Calculated properties

1. Ba$_2$ZnV$_2$O$_8$ [P2$_1$/c, no. 14]: vdW-DF2 volume per atom 16.4 A^3/atom [measured: volume = 15.12 Å³/atom (diffraction)]
2. ytterbium hexaboride [Pm$\bar{3}$m, no. 221], with r2SCAN cell and atomic positions: hybrid DFT (HSE06) theoretical VBM–CBM gap 0.00 eV [measured: band gap = 0.3 eV (approximate, B 2p to Yb 5d)]
3. ilmenite-type magnesium titanium trioxide: PBE+D3 theoretical VBM–CBM gap 3.62 eV [measured: band gap = 3.7 eV (geikielite)]
4. SmRh2 [Fd-3m]: optB88-vdW lattice parameter along the a axis 7.596 angstrom [measured: a = 7.539 Å (MgCu2 type)]